First-principles data

Crystal	Space group	System	Method	Remark	Result	experiment
zircon-type LuVO4	I41/amd, no. 141	-	r2SCAN+rVV10	-	heat of formation -3.29 eV per atom	-
TaCl3	C2/m, no. 12	-	r2SCAN	-	V/N 24.4 Å³ per atom	TaCl3 (Fd-3m): volume = 41.17 Å³/atom (diffraction)
BiMnO3	C2/c	-	rev-vdW-DF2	-	heat of formation -1.56 eV per atom	-
C15 LaIr2	-	-	PBE	-	unit-cell parameter a 7.738 Å	a = 7.694 Å (single crystal, single-crystal X-ray diffraction)
marcasite FeTe2	Pnnm, no. 58	-	vdW-DF2	-	heat of formation -0.01 eV per atom	formation enthalpy = -17.2 kcal/mol (298 K)
scheelite LiGdF4	-	-	r2SCAN	-	V/N 12.4 Å³ per atom	-
yttrium iron garnet (Y3Fe5O12)	-	-	r2SCAN	-	calculated band gap 1.58 eV	band gap = 3.0 eV
triclinic CuWO4	-	-	HSE06+D3	-	heat of formation -1.60 eV per atom	formation enthalpy = -1105 kJ/mol (298 K)
Cs3Sb2Br9	P-3m1	-	r2SCAN-L	-	unit-cell parameter a 7.936 Å; lattice parameter c 9.771 Å	a = 7.902, c = 9.712 Å (layered vacancy-ordered perovskite, 300 K, powder XRD)
C15 NbCr2	Fd-3m	-	BEEF-vdW	-	isotropic modulus of rigidity 62.3 GPa; E (polycrystalline average) 171 GPa; effective isotropic Poisson ratio 0.373; c11 296 GPa; c12 189 GPa; c13 189 GPa	shear modulus = 79.6 GPa (experiment quoted from Chu et al. 1995), Young's modulus = 214.8 GPa (experiment quoted from Thoma et al. 1997), Poisson's ratio = 0.34 (experiment quoted from Chu et al. 1995)
Ba5(BO3)3F	Pnma, no. 62	-	revPBE	-	heat of formation -2.77 eV per atom	-
Mn2Mo3O8	P63mc	-	r2SCAN+U	-	heat of formation -1.96 eV per atom	-
stolzite (PbWO4)	-	-	r2SCAN	-	isotropic modulus of rigidity 26.7 GPa; E (polycrystalline average) 71.6 GPa; effective isotropic Poisson ratio 0.342; c11 114 GPa; c12 70.2 GPa; c13 53.9 GPa	-
perovskite SmCrO3	-	-	AM05	4f levels left out	calculated minimum direct band gap 1.26 eV	-
orthorhombic Ag8SnSe6	-	-	LAK	it relaxed far from the starting structure	unit-cell parameter a 8.272 Å; b lattice parameter 8.101 Å; lattice parameter c 11.366 Å	a = 11.07 Å (β', 298 K, on the paper's own axes)
rock-salt TmTe	Fm-3m, no. 225	4f electrons treated as valence	PBEsol+U	-	site-resolved spin magnetic moment of Tm 1.01 Bohr magnetons	-
Na3AlF6	P21/c	-	r2SCAN0	-	calculated minimum direct band gap 10.89 eV	-
o-Fe7C3	Pnma, no. 62	-	vdW-DF2	-	V/N 9.8 Å³ per atom	volume = 9.31 Å³/atom (diffraction)
Mg2Si	Fm-3m, no. 225	-	OFR2	-	isotropic modulus of rigidity 49.7 GPa; E (polycrystalline average) 117 GPa; effective isotropic Poisson ratio 0.173; c11 126 GPa; c12 25.8 GPa; c13 25.8 GPa	shear modulus = 47.6 GPa (Voigt average from measured stiffnesses), Young's modulus = 120 GPa (antifluorite), Poisson's ratio = 0.18, C11 = 121 GPa, C12 = 22 GPa (300 K)
ZrMo2 Laves phase	-	-	vdW-DF3-opt2	-	c33 264 GPa; c44 64.3 GPa; c66 64.3 GPa	-
TiMn2 Laves phase	-	-	r2SCAN+rVV10	-	site-resolved spin magnetic moment of Ti 0.46 Bohr magnetons; site-resolved spin magnetic moment of Mn 2.76 Bohr magnetons	-
demicheleite-(I) (BiSI)	-	-	PBE	it relaxed far from the starting structure	unit-cell parameter a 8.853 Å; b lattice parameter 4.196 Å; lattice parameter c 11.349 Å	a = 8.46, b = 4.14, c = 10.15 Å (diffraction, on the paper's own axes)
double perovskite Sr2YbNbO6	-	-	RPBE	-	V/N 14.6 Å³ per atom	volume = 13.83 Å³/atom (295 K, diffraction)
Sc5Ga3	P63/mcm	-	SCAN	-	unit-cell parameter a 8.054 Å; lattice parameter c 5.916 Å	a = 8.067, c = 6.036 Å (Si3Mn5 type)
half-Heusler HfCoSb	-	-	r2SCAN+rVV10	-	V/N 18.1 Å³ per atom	-
TlTiO(PO4)	Pna21, no. 33	-	r2SCANh	-	calculated band gap 3.81 eV	-
zincospiroffite (Zn2Te3O8)	-	-	HSE06+D3	-	V/N 14.3 Å³ per atom	volume = 14.82 Å³/atom (diffraction)
antifluorite Li2O	-	-	r2SCAN+rVV10	-	unit-cell parameter a 4.562 Å	a = 4.61 Å (fluorite)
Y5Sn3	P63/mcm, no. 193	-	r2SCANh	-	unit-cell parameter a 8.947 Å; lattice parameter c 6.593 Å	a = 8.902, c = 6.536 Å (hexagonal, hP16)
zircon-type YAsO4	-	-	r2SCAN0	-	V/N 12.9 Å³ per atom	volume = 12.40 Å³/atom (diffraction)
LaTi2Al20	Fd-3m, no. 227	-	revPBE+D3	-	heat of formation -0.23 eV per atom	-
KPb2Cl5	P21/c	-	PET-MAD, harmonic, on a structure that the potential relaxed and DFT didn't	it relaxed far from the starting structure; without LO-TO splitting	ω_max(Γ) 217 cm^-1	-